Calculated properties

Q: What does GFN1-xTB (tight binding) give for CGeSi6 [Pm] (ε_[010] = +2.4%, uniaxial)?
A: The V/N is 19 Å^3/atom.

Task: estimate the SevenNet-l3i5 (machine-learned potential) result for NbAs [Fm-3m].
Answer: V/N 18 Å^3/atom
In the lab, NbAs (I41md) shows a volume of 17.39 Å³/atom (diffraction).

Task: estimate the rev-vdW-DF2 result for AsBiGePb [R3m] (biaxially strained by +0.75% in the (10-10) plane).
Answer: V/N 29 Å^3/atom

Task: estimate the PBE result for C2CaHfNi2 [P-4m2] (biaxially strained by -1% in the (001) plane).
Answer: V/N 14 Å^3/atom

Task: estimate the PET-OMat-S (machine-learned potential) result for HfTi3O8 [Cmmm] (-1.5% uniaxial strain along [010]).
Answer: V/N 11 Å^3/atom

Task: estimate the PBEsol result for MgCdZn2O4 [R3m].
Answer: V/N 13 Å^3/atom

Q: What does PBEsol give for disilver sulfide [Cmce]?
A: The V/N is 18 Å^3/atom.
Experimentally, Ag2S (P21/c) has a volume of 18.90 Å³/atom (diffraction).

Q: What does GFN1-xTB (tight binding) give for ordered Ge0.2Si0.8 [R3m] (ε_[0001] = +2%, uniaxial)?
A: The V/N is 23 Å^3/atom.

Task: estimate the PBE result for ordered Ge0.5Sn1.5C3 [Cm].
Answer: V/N 17 Å^3/atom

Q: What does PBE give for CdIn2O4 [I4/mmm] (at p = 4 GPa)?
A: The V/N is 13 Å^3/atom.
Experimentally, CdIn2O4 (Fd-3m) at ambient pressure has a volume of 13.75 Å³/atom (diffraction).

Q: What does LAK give for Ca2O6SnZr [Fm-3m]?
A: The V/N is 14 Å^3/atom.

Q: What does PBEsol give for ordered TiSi0.5Ge0.5 [Pmmm] (biaxially strained by -1.5% in the (001) plane)?
A: The V/N is 15 Å^3/atom.

Task: estimate the PBE result for NPTi2 [P4/mmm].
Answer: V/N 13 Å^3/atom

Task: estimate the PBE result for Co2CuIn [P3m1].
Answer: V/N 14 Å^3/atom

Q: What does r²SCAN+D3(BJ) give for ordered W0.5Mo0.5Se2 [P-6m2] (biaxially strained by +2% in the (0001) plane)?
A: The V/N is 21 Å^3/atom.

Task: estimate the LDA result for HgS2Sn [P-4m2].
Answer: V/N 28 Å^3/atom

Q: What does revPBE give for C2Pd3Ru3Sc2 [P-4m2]?
A: The V/N is 14 Å^3/atom.

Task: estimate the LDA result for AlCdInO4 [R3m].
Answer: V/N 12 Å^3/atom

Task: estimate the SevenNet-0 (machine-learned potential) result for dicobalt boride [I4/mcm] (biaxially strained by +2% in the (001) plane).
Answer: V/N 9 Å^3/atom
Measurements on unstrained Co2B (I4/mcm) find a volume of 8.85 Å³/atom (diffraction).

Q: What does PBE+D3(BJ) give for MoReS2Se2 [P3m1]?
A: The V/N is 18 Å^3/atom.

Task: estimate the WC result for CdMg2Se6Zn3 [P3m1] (biaxially strained by +1% in the (11-20) plane).
Answer: V/N 25 Å^3/atom

Q: What does vdW-DF-cx give for ordered In0.25Ga0.75Te0.375Se0.625 [P3m1] (at p = 0.5 GPa)?
A: The V/N is 28 Å^3/atom.

Q: What does PET-OMat-S (machine-learned potential) give for LiO8Sb3 [P21/c] (at p = 3 GPa)?
A: The V/N is 12 Å^3/atom.
As measured, LiO8Sb3 (P21/c) at ambient pressure has a volume of 11.20 Å³/atom (diffraction).

Q: What does PBEsol give for ordered Ta0.5Nb0.5W [P2/m] (ε_[100] = -1%, uniaxial)?
A: The V/N is 16 Å^3/atom.

Task: estimate the LDA result for Ni9GaAl2 [P4/mmm] (+1% uniaxial strain along [100]).
Answer: V/N 11 Å^3/atom

Q: What does PET-MAD-S 1.6 (machine-learned potential) give for ordered Sn0.8Ge0.2S0.6Te0.4 [Cm] (remark: doubtful: it relaxed to a cell whose proportions differ from the given one's by over 8%)?
A: The V/N is 28 Å^3/atom.

Q: What does MACE-MPA-0 (machine-learned potential) give for scandium(III) nitride [P63/mmc] (starting from the NiAs-type structure)?
A: The V/N is 12 Å^3/atom.
Experimentally, ScN (Fm-3m) has a volume of 11.39 Å³/atom (diffraction).

Task: estimate the SCAN result for RuSi2 [Fm-3m].
Answer: V/N 15 Å^3/atom

Task: estimate the optB86b-vdW result for NbMoAl6 [P4/mmm] (at 16 GPa).
Answer: V/N 14 Å^3/atom

Task: estimate the rev-vdW-DF2 result for O8Sn7Zn [Cm] (ε_[100] = -1%, uniaxial).
Answer: V/N 17 Å^3/atom

Task: estimate the PBE result for HfMnV [Imma].
Answer: V/N 15 Å^3/atom

Task: estimate the PBE+D3(BJ) result for S4SnV [P-3m1] (ε_[1-100] = +1%, uniaxial).
Answer: V/N 20 Å^3/atom